In experiments on unstrained YCoGa5 (P4/mmm), the band gap is 0 eV (a metal, no gap). When YCoGa5 in P4/mmm (on the lattice of UCoGa5) is calculated with r2SCAN, the calculated band gap is 0.00 eV.

When unstrained LaAlO3 (R-3c) is measured, the band gap is 5.6 eV (single crystal, optical measurement). When rhombohedral LaAlO₃ (+2% equibiaxial strain in (101̄0)) is calculated with CAM-B3LYP, the calculated band gap is 8.63 eV.

When NiGe₄ in P3₁21 is calculated with HSE06, the calculated band gap is 0.00 eV.

We ran rev-vdW-DF2 on CO₂ in Cmce and found that its calculated band gap is 6.38 eV.